Simulation summary

BaSrZr2O6 (Cmmm, orthorhombic) by PBE0@PBE => theoretical smallest direct gap 5.949 eV
LiI (Fm-3m), at 2 GPa by GW (G0W0@PBE) => theoretical smallest direct gap 6.354 eV; vs measured: LiI (Fm-3m) at ambient pressure: band gap 5.9 eV
MgGeN2 (magnesium germanium nitride) (P3m1, trigonal) by PBE (remark: doubtful: the gap is so narrow that the bands may be crossed or inverted) => theoretical smallest direct gap 0.086 eV; vs measured: MgGeN2 (Pna21): band gap 4.28 eV (film, optical transmittance)
SrBaTi2O6 (P4/mmm, tetragonal), -1% biaxial strain in the (001) plane by PBE0 => theoretical smallest direct gap 4.268 eV; vs measured: SrBaTi2O6 (alloy, Pm-3m): smallest direct gap 3.96 eV (film, optical transmittance)
Ba3HfZr2O9 (P4/mmm, tetragonal) by RPBE => theoretical smallest direct gap 3.495 eV
SiGe (Ama2), -1.6% uniaxial strain along [100] by PBE0 => theoretical smallest direct gap 1.574 eV
HfSnS2Se2 (P3m1, trigonal), +1.5% biaxial strain in the (0001) plane by HSE06@PBE => theoretical smallest direct gap 2.107 eV
GeS (germanium(II) sulfide), sheet, +1% biaxial strain in its plane by HSE06@PBE => theoretical smallest direct gap 2.078 eV